monoclinic AgAsO2 (C2, monoclinic)
functional: AFQMC on the volume (with the RPA's size correction)
auxiliary-field QMC bulk modulus B: 46.4 GPa
AFQMC atomic volume: 16.79 Å³ per atom
relative change in cell volume on going from DFT to auxiliary-field QMC: 0.7 %

orthorhombic SrMgF4 (Cmc21, orthorhombic)
functional: AFQMC on the volume (with the RPA's size correction)
auxiliary-field QMC bulk modulus B: 70.7 GPa
AFQMC atomic volume: 13.32 Å³ per atom
relative change in cell volume on going from DFT to auxiliary-field QMC: 0.4 %
observed: SrMgF4 (P21): volume = 13.31 Å³/atom (298 K, diffraction)

K2AlH4F (P4/mmm)
functional: AFQMC on the volume (with the RPA's size correction and r²SCAN's curve)
auxiliary-field QMC bulk modulus B: 21.8 GPa
AFQMC atomic volume: 15.63 Å³ per atom

calcite-type GaBO3 (R-3c, rhombohedral)
functional: AFQMC on the volume (with the RPA's size correction and r²SCAN's curve)
auxiliary-field QMC bulk modulus B: 217.1 GPa
AFQMC atomic volume: 8.58 Å³ per atom
observed: volume = 8.53 Å³/atom (100 K, diffraction)